First-principles data

HSE06@PBE predicts that Zn₂SeTe [P3m1] (-3.6% [0001] uniaxial strain) has a calculated minimum direct band gap of 1.471 eV. As measured, unstrained ZnSe0.5Te0.5 (alloy, F-43m) has a band gap of 2.3 eV.

PBE+D3(BJ) predicts that Mg2SSe [P-4m2] (+1.6% uniaxial strain along [001]) has a calculated minimum direct band gap of 2.858 eV.

r2SCAN meta-GGA predicts that Mg₃HgS₂Se₂ [P3m1] ((112̄0) biaxial strain, ε = -2%) has a calculated minimum direct band gap of 1.491 eV.

HSE06 hybrid DFT predicts that chalcopyrite CuAlS2 [I-42d] has a calculated minimum direct band gap of 2.667 eV. As measured, CuAlS2 (I-42d) has a band gap of 3.49 eV (300 K, optical).

PBE0@PBE predicts that beta-TaNO [P2₁/c] (-2.4% [001] uniaxial strain) has a calculated minimum direct band gap of 4.005 eV. In experiments on unstrained TaNO (P21/c), the smallest direct gap is 2.67 eV (powder, optical).

SCAN predicts that PbRbI₂Br [Pmmm] (under 4 GPa pressure) has a calculated minimum direct band gap of 1.996 eV.

PBEsol0 predicts that Sb₄Al₂P₃As₃ [P3m1] has a calculated minimum direct band gap of 1.271 eV.

GW (G₀W₀@PBE) predicts that villiaumite (sodium fluoride) ((111) biaxial strain, ε = -1%) has a calculated minimum direct band gap of 10.49 eV. Measurements on unstrained NaF (NaCl structure, Fm-3m) find a band gap of 11.6 eV.